DFT results

With r²SCAN+rVV10, we obtain for Ag2PbTe3 [Immm] a mean atomic volume of 27 Å3/atom.

With r²SCAN+rVV10, we obtain for N3 Sr2 V1 [C2/c] a mean atomic volume of 16 Å3/atom.

With r²SCAN, we obtain for Al16 O64 Si16 Sn1 Sr7 [P-3] a mean atomic volume of 14 Å3/atom.

When HgIn2S4 (Fd-3m) is measured, the volume is 22.57 Å³/atom (diffraction). With r²SCAN+rVV10, we obtain for spinel HgIn2S4 a mean atomic volume of 23 Å3/atom.

Experiment gives GaMo4S8 (F-43m) a volume of 17.77 Å³/atom (diffraction). Calculations on lacunar spinel GaMo4S8 [F-43m] with r²SCAN yield a mean atomic volume of 18 Å3/atom.

Calculations on Al2SiTe [C2/m] with r²SCAN yield a mean atomic volume of 27 Å3/atom.

Calculations on Ca2 Ge1 Pt2 [C2/c] with LDA yield a mean atomic volume of 20 Å3/atom.

Calculations on Mo1 Zn3 Zr4 [Cmmm] with r²SCAN yield a mean atomic volume of 18 Å3/atom.

Calculations on La7Pb3O2 [Cmmm] with r²SCAN yield a mean atomic volume of 27 Å3/atom.

Measurements on La2 O2 Te1 (I4/mmm) find a volume of 22.26 Å³/atom (diffraction). Calculations on La2 O2 Te1 [I4/mmm] (spin-paired calculation) with r²SCAN yield a mean atomic volume of 22 Å3/atom.

In experiments on Cu2 K1 Se4 V1 (Ama2), the volume is 24.37 Å³/atom (293 K, diffraction). With r²SCANh, we obtain for Cu2 K1 Se4 V1 [Ama2] a mean atomic volume of 25 Å3/atom.

With HSEsol, we obtain for Mg8Be7GeTe16 [I-4] a mean atomic volume of 28 Å3/atom.